## Ga2NP (P-4m2)
MACE-MPA-0 (machine-learned potential) results
shear modulus (Hill average): 35.56 GPa
Young's modulus (Hill average): 92.92 GPa
elastic constant C11: 132.7 GPa
elastic constant C12: 39.08 GPa
elastic constant C13: 64.38 GPa
elastic constant C33: 120.1 GPa

## HfCoNiSi2 (I-4m2), +2.4% biaxial strain in the (110) plane
DFT-PBEsol results
volume: 13.6 Å³/atom

## TiFeRbO4 (#44)
DFT-r2SCAN results
largest spin moment on one atom: 3.940 μB

## AlGa3As4 (#160)
DFT-PBEsol results
electron effective mass: 0.04 m_e

## Zr4LiNaO8 (#216)
DFT-PBE results
density: 4.492 g/cm³
mean distance to the nearest neighbour: 2.168 Å
lattice constant a: 9.178 Å
mean distance from the Zr site to its 6 nearest neighbours: 2.161 Å

## Al4PAs2Sb (#6)
GW (G0W0 from PBEsol) results
theoretical band gap: 1.56 eV

## wurtzite ZnO (P63mc)
PBE+U results
volume: 12.4 Å³/atom
observed: volume 11.90 Å³/atom (293 K, diffraction)

## PbTiO4 (Cmmm)
PW91 results
electron effective mass: 0.29 m_e

## Fe2CoPt (Pmmm)
MACE-MPA-0 (machine-learned potential) results
shear modulus (Hill average): 69.37 GPa
Young's modulus (Hill average): 185.6 GPa
Poisson's ratio (Hill average): 0.338
longitudinal speed of sound in a polycrystal: 4.915 km/s
transverse speed of sound in a polycrystal: 2.431 km/s
elastic Debye temperature: 346.1 K

## ZnCaCl4 (#10)
PBE+D3(BJ) results
static dielectric constant: 10.7

## NbScSr2O6 (#123)
mBJ results
electron effective mass: 0.56 m_e

## CsN3 (cesium azide) (#123)
DFT-PBEsol results
volume: 22.0 Å³/atom